Calculated properties

HSE06 run on Sc4CGa2 (I4/mmm, #139) (remark: without LO-TO splitting) finished: top zone-centre optical mode = 548 cm-1
r2SCANh run on NaAgIn2Se4 (Ama2, #40) (remark: doubtful: it includes the strain energy of another functional's geometry) finished: energy difference ΔE with respect to the I-4 ordered configuration = 73.44 meV/atom
TASK run on TiVFeCo (F-43m, #216) (remark: doubtful) finished: net spin moment = 0.3 μ_B/atom
SevenNet-l3i5 (machine-learned potential) run on Ti4Co2AgIn4 (P2/m), +2.4% biaxial strain in the (001) plane finished: E(ε) − E(0) = 7.591 meV/atom, mean in-plane stress σ∥ (positive = tensile) = 2.712 GPa
LDA run on Cr4Fe2AlGa (Pmmn), -1% biaxial strain in the (010) plane finished: N(E) within ~0.4 eV of EF = 0.834 states/eV per atom
SevenNet-0 (machine-learned potential) run on YAu2Ga2 (P4/nmm, #129) (remark: without LO-TO splitting) finished: top zone-centre optical mode = 221 cm-1
r2SCAN+rVV10 run on Zr3Sn (P6_3/mmc, #194) finished: average volume per atom = 22 A^3/atom [observed: Zr3Sn (Pm-3n): volume = 22.31 Å³/atom (diffraction)]
HSE06 run on Cu4Al3 (Immm, #71) (remark: doubtful: it relaxed to a cell whose proportions differ from the given one's by over 8%) finished: E_f = -0.2 eV/atom